Calculated properties

At the PET-OMat-S (machine-learned potential) level, Ag2MnF4 (#69) shows a mean atomic volume of 16 Å^3/atom.
According to r2SCAN meta-GGA, TiCo2Hg (#225) (remark: doubtful) has an electronic density of states near the Fermi level (within about 0.2 eV) of 0.344 states/eV per atom.
At the WC level, NaAgO (P4/mmm) shows a mean atomic volume of 15 Å^3/atom. Experiment gives NaAgO (I-4m2) a volume of 17.37 Å³/atom (diffraction).
According to DFT (PBE), Li5Ta3Cr3 (#63) has a maximum spin magnetic moment on a single atom of 3.470 μB.
At the r2SCAN meta-GGA level, rutile NiF2 (P42/mnm) shows a G_Hill of 42.55 GPa, a Young's modulus (Voigt–Reuss–Hill average) of 115.1 GPa, a maximum spin magnetic moment on a single atom of 1.739 μB, a Poisson's ratio (Hill) of 0.352 and a longitudinal sound speed in the polycrystalline material of 6.199 km/s. Experiment gives it a shear modulus of 45.9 GPa, an ordered moment of 2 μB (rutile, for Ni), a Poisson's ratio of 0.331 (rutile, 300 K, Hill average from single-crystal elastic constants, ultrasonic pulse) and a longitudinal speed of sound of 6.147 km/s (rutile, 300 K, isotropic Hill average from single-crystal elastic constants, ultrasonic pulse).
According to SevenNet-l3i5 (machine-learned potential), KRb3Ni2O4 (#38) (under biaxial strain of +1.2% in the (001) plane) has a strain energy per atom of 0.888 meV/atom and a ⟨σ∥⟩ (tension positive) of 0.506 GPa.
At the DFT (PBEsol) level, Sr2SnRuO6 (#87) shows a calculated Eg of 0.0 eV.
At the DFT (PBE) level, W3Ag (P2/m) shows an enthalpy of formation of 0.5 eV atom⁻¹.
According to PET-OMat-S (machine-learned potential), InGaAlP3 (P3m1) (+2% biaxial strain in the (0001) plane) has a mean atomic volume of 23 Å^3/atom.
According to PET-OMAD-S+D3(BJ) (machine-learned potential), In4SeS3 (#1) has a G_Hill of 21.58 GPa, a Young's modulus (Voigt–Reuss–Hill average) of 56.88 GPa, a Poisson's ratio (Hill) of 0.318, a longitudinal sound speed in the polycrystalline material of 3.674 km/s, a shear sound speed (polycrystalline) of 1.899 km/s and a Debye characteristic temperature from elastic data of 225.9 K.
According to PBEsol+U, Pb2TiSnO6 (P4mm) has a harmonic average of the effective mass of holes over crystal directions of 0.705 m_e.
At the HSE06 hybrid DFT level, HfTiZr2S8 (#12) shows a calculated smallest direct gap of 0.866 eV.
At the r2SCAN meta-GGA level, MnVO3 (#161) shows a c lattice constant of 13.68 Å, a density of 5.014 g cm⁻³ and a mean nearest-neighbor separation of 1.935 Å.
According to PBE0@PBE, ZrSiO4 (#216) (constrained to the GeSiO4 lattice) has a calculated smallest direct gap of 7.418 eV.
According to r2SCAN meta-GGA, an ultrathin sheet of GeS (biaxial strain ε∥ = -1.2%) (remark: doubtful) has a conduction-band effective mass of 0.57 m_e.
At the rev-vdW-DF2 level, TlI-type SnS shows a mean atomic volume of 24 Å^3/atom. As measured, SnS (Pnma) has a volume of 24.19 Å³/atom (diffraction).
At the DFT (PBEsol) level, SnSiO4 (#14) (under 5 GPa) shows a calculated smallest direct gap of 2.317 eV.
According to DFT-LDA, Fe2CoNi (Pmm2) has an electronic density of states near the Fermi level (within about 0.2 eV) of 1.103 states/eV per atom, a Fermi velocity averaged over the Fermi surface of 2.219 10⁵ m/s, a spin polarisation in the vicinity of the Fermi level of -54.10 % and a maximum spin magnetic moment on a single atom of 2.492 μB.
At the r2SCANh level, Pb2HfTiO6 (#25) (uniaxially strained by +1.5% along [010], zero transverse strain) shows a calculated smallest direct gap of 3.517 eV.
According to GW (G₀W₀@LDA), lonsdaleite (C) (P63/mmc) (-3% biaxial strain in the (10-10) plane) has a calculated Eg of 4.5 eV. Experimentally, unstrained C (diamond, Fd-3m) has a band gap of 5.4 eV (0 K).
According to DFT (PBE), Rb5AgSe3 (#189) has a calculated Eg of 0.9 eV.
According to r2SCAN+D3(BJ), SeS2 (#5) (under 4 GPa) (remark: doubtful) has a conduction-band effective mass of 1.00 m_e.
According to AM05, Sb2V2P3Cl3 (#25) has an electronic density of states near the Fermi level (within about 0.2 eV) of 0.695 states/eV per atom, a spin polarisation in the vicinity of the Fermi level of 44.01 % and a maximum spin magnetic moment on a single atom of 1.857 μB.
According to DFT (PBEsol), an ultrathin sheet of PbZrBr6 (biaxial strain ε∥ = +1.5%) has a valence band maximum below the vacuum level of 7.0 eV.